Crystal & Symmetry & Case & Theory & Remark & Result & expt. \\
\hline
fluorite cadmium difluoride & Fm3̄m, no. 225 & - & WC & - & hole conductivity effective mass (directional harmonic mean) 2.755 m0 & - \\
tetragonal rubidium azide & P4/mmm, no. 123 & under an applied pressure of 8 GPa & LDA & doubtful & hole conductivity effective mass (directional harmonic mean) 1.628 m0 & - \\
tetragonal yttrium thiophosphate & I4̄, no. 82 & - & GGA-PBEsol & - & hole conductivity effective mass (directional harmonic mean) 0.568 m0; modulus of rigidity (Hill average) 17.02 GPa; Hill-averaged Young's modulus 43.01 GPa; elastic tensor component C11 67.65 GPa; elastic tensor component C12 15.00 GPa & - \\
cuprite (red copper oxide) & - & under an applied pressure of 8 GPa & GGA-PBEsol & - & hole conductivity effective mass (directional harmonic mean) 0.270 m0; elastic tensor component C11 170.9 GPa; elastic tensor component C12 163.9 GPa; elastic tensor component C44 -5.03 GPa & Cu2O (Pn-3m) at ambient pressure: hole mass 0.58 m_e (cyclotron resonance), C11 121 GPa, C12 100.3 GPa (pulse-echo), C44 10.9 GPa (4 K, ultrasonic pulse echo) \\
t-zirconium(IV) oxide & - & +3% [110] uniaxial strain & mBJ & doubtful & hole conductivity effective mass (directional harmonic mean) 1.553 m0 & - \\
GaAlSb2 & P-4m2 & -1.2% biaxial strain in the (001) plane & GGA-PBEsol & - & hole conductivity effective mass (directional harmonic mean) 0.098 m0; modulus of rigidity (Hill average) 30.49 GPa; Hill-averaged Young's modulus 77.51 GPa; elastic tensor component C11 104.4 GPa; elastic tensor component C12 23.27 GPa & - \\
HgCd2S3 & P3m1 & on the lattice of HgZn2S3 & LDA & - & hole conductivity effective mass (directional harmonic mean) 0.177 m0 & - \\
defect chalcopyrite cadmium gallium sulfide & I4̄, no. 82 & - & GGA-PBEsol & - & hole conductivity effective mass (directional harmonic mean) 0.471 m0; modulus of rigidity (Hill average) 22.82 GPa; Hill-averaged Young's modulus 57.79 GPa; elastic tensor component C11 60.17 GPa; elastic tensor component C12 27.13 GPa & hole mass 0.59 m_e (single crystal, 10 K, analysis of measured exciton spectra) \\
cubic ordered LiI₀.₇₅Cl₀.₂₅ & Pm3̄m, no. 221 & - & rev-vdW-DF2 & doubtful & hole conductivity effective mass (directional harmonic mean) 0.884 m0 & - \\
2H-SnS2 & P-3m1 & - & PBE+D3 & - & hole conductivity effective mass (directional harmonic mean) 0.635 m0 & - \\
3C-gallium monophosphide & - & (001)-plane biaxial strain: +1.2% & LDA & - & hole conductivity effective mass (directional harmonic mean) 0.187 m0 & unstrained GaP (F-43m): hole mass 0.5 m_e (mean value) \\
Li3As & Fm-3m & on the lattice of Li3Sb & rSCAN & - & hole conductivity effective mass (directional harmonic mean) 0.318 m0 & - \\
Ba2ZnN2 & I4/mmm & - & PBE+D4 & doubtful & hole conductivity effective mass (directional harmonic mean) 0.695 m0 & - \\
2H-aluminium nitride & - & (0001)-plane biaxial strain: -2% & LDA & - & hole conductivity effective mass (directional harmonic mean) 0.899 m0; energy relative to the unstrained structure 12.52 meV per atom; average in-plane stress (tensile positive) -10.19 GPa & - \\
3C-SiC & F-43m & +3% biaxial strain in the (110) plane, other dimensions held & GGA-PBEsol & - & hole conductivity effective mass (directional harmonic mean) 0.486 m0; energy relative to the unstrained structure 31.44 meV per atom; average in-plane stress (tensile positive) 15.56 GPa & unstrained SiC (3C, F-43m): hole mass 0.45 m_e \\
ilmenite-type magnesium metagermanate & R3̄, no. 148 & under an applied pressure of 12 GPa & BLYP & - & hole conductivity effective mass (directional harmonic mean) 2.002 m0 & - \\
trigonal ordered Cd₀.₅Mg₀.₅S₀.₅Se₀.₅ & P3m1, no. 156 & - & GLLB-SC & - & hole conductivity effective mass (directional harmonic mean) 0.564 m0 & - \\
CaAl2Si2-type Mg₂BaAs₂ & P3̄m1, no. 164 & - & LDA & - & hole conductivity effective mass (directional harmonic mean) 0.249 m0 & - \\
trigonal Zn₂MgS₂Te & P3m1, no. 156 & - & r²SCAN & - & hole conductivity effective mass (directional harmonic mean) 0.317 m0 & - \\
rhombohedral potassium metaniobate & R3m, no. 160 & - & GGA-PBEsol & doubtful & hole conductivity effective mass (directional harmonic mean) 1.669 m0 & - \\
CaZn2P2 & P-3m1 & -3% uniaxial strain along [0001] & GGA-PBEsol & - & hole conductivity effective mass (directional harmonic mean) 0.236 m0; energy relative to the unstrained structure 6.409 meV per atom; uniaxial normal stress (compression negative) -3.591 GPa & - \\
zinc-blende InP & F-43m & +1.2% uniaxial strain along [110] & PBE+D3 & - & hole conductivity effective mass (directional harmonic mean) 0.117 m0 & unstrained InP (F-43m): hole mass 0.64 m_e (weighted average) \\
trigonal GaScYN₃ & P3m1, no. 156 & (0001)-plane biaxial strain: -2.25%, cell clamped out of plane & GGA-PBEsol & - & hole conductivity effective mass (directional harmonic mean) 0.602 m0; energy relative to the unstrained structure 19.58 meV per atom; average in-plane stress (tensile positive) -12.16 GPa & - \\
MgAl2O4 spinel & Fd-3m & - & PBE+D3(BJ) & - & hole conductivity effective mass (directional harmonic mean) 2.292 m0 & - \\